At the r2SCAN level, Sr4Cr3O7 in Immm shows a volume per atom of 14.1 Å³/atom.
At the r2SCAN level, perovskite CaPbO3 shows a volume per atom of 13.7 Å³/atom.
According to r2SCAN, Ti2Ni in I4/mmm has a volume per atom of 14.4 Å³/atom. Experimentally, Ti2Ni (Fd-3m) has a volume of 15.11 Å³/atom (diffraction).
According to r2SCAN+rVV10, TlAgTe in P4/nmm has a volume per atom of 28.8 Å³/atom. Experimentally, TlAgTe (Pnma) has a volume of 27.63 Å³/atom (diffraction).
At the r2SCAN level, Pd4Pt3Cu4 in C2/m shows a volume per atom of 13.9 Å³/atom.
According to r2SCAN, TiB in I41/amd has a volume per atom of 10.6 Å³/atom. Experimentally, TiB (Pnma) has a volume of 10.67 Å³/atom (diffraction).
According to r2SCAN+rVV10, BiSeI in Pnma has a volume per atom of 33.0 Å³/atom. Experiment gives it a volume of 32.34 Å³/atom (293 K, diffraction).
At the PBE level, Ta2VCo2Si3 in Cmc2_1 shows a volume per atom of 13.4 Å³/atom.
At the PBE level, Y3Au2 in P4/mbm shows a volume per atom of 25.5 Å³/atom. Measurements on Y3Au2 (P4/mbm) find a volume of 25.38 Å³/atom (293 K, diffraction).
At the r2SCAN+rVV10 level, In(OH)3 in Cc shows a volume per atom of 8.6 Å³/atom.
At the r2SCAN+U level, Ba2MnTiO6 in R3m shows a volume per atom of 13.1 Å³/atom.
At the r2SCAN level, CeMgN2 in R-3m shows a volume per atom of 13.6 Å³/atom.
At the r2SCAN level, MnCuGe in P3m1 shows a volume per atom of 16.1 Å³/atom.
According to r2SCAN, MnFe4Rh2 in I4/mmm has a volume per atom of 12.9 Å³/atom.
At the r2SCAN+U level, Y2Mo2O5 in P42/m shows a volume per atom of 13.5 Å³/atom.
At the PBE level, Ti3PtB4 in P-6m2 shows a volume per atom of 10.5 Å³/atom.